Task: estimate the B3LYP result for NiO4W in P2/c (AFM, alternating (001) planes).
Answer: calculated band gap 3.95 eV
In experiments on NiO4W (P2/c), the optical gap is 3.0 eV (from a Tauc plot that assumes an indirect gap, at room temperature, by optical absorption, on a platelet of compacted powder).

Q: What does DFT-LDA give for fluorite-type CoSi2 (+1.6% isotropic strain within the (110) plane)?
A: The calculated band gap is 0.00 eV.

Task: estimate the DFT (PBEsol) result for AlGa5N6 in P31m.
Answer: calculated band gap 2.05 eV

Q: What does HSE06 hybrid DFT give for CuInSe2 in P-4m2 (-2% biaxial strain in the (001) plane) (remark: doubtful: the gap is so narrow that the bands may be crossed or inverted)?
A: The calculated band gap is 0.03 eV.
Experiment gives unstrained CuInSe2 (chalcopyrite, I-42d) a band gap of 1.02 eV (300 K).

Task: estimate the HSE06 hybrid DFT result for In4S2SeTe in P3m1.
Answer: calculated band gap 0.79 eV

Q: What does HSE06@PBE give for ZnGePAs in I212121?
A: The calculated band gap is 1.30 eV.

Q: What does DFT (PBE) give for C2GaV in P3m1 (-0.75% strain applied along the [0001] axis)?
A: The calculated band gap is 0.39 eV.

Q: What does rev-vdW-DF2 give for Cl4CrFe in Cm (+1.2% isotropic strain within the (001) plane)?
A: The calculated band gap is 0.00 eV.

Task: estimate the WC result for enargite-type Cu3PS4.
Answer: calculated band gap 1.11 eV

Q: What does GW (G₀W₀@PBE) give for 4H-CSi (+2% strain applied along the [11-20] axis)?
A: The calculated band gap is 2.84 eV.
In the lab, unstrained CSi (4H, P63mc) shows a band gap of 3.2 eV (indirect).

Q: What does DFT (PBEsol) give for C12CdMg in P6/mmm (external pressure of 10 GPa)?
A: The calculated band gap is 0.00 eV.

Task: estimate the HSE06 hybrid DFT result for HfO6Pb2Ti in R3m.
Answer: calculated band gap 4.04 eV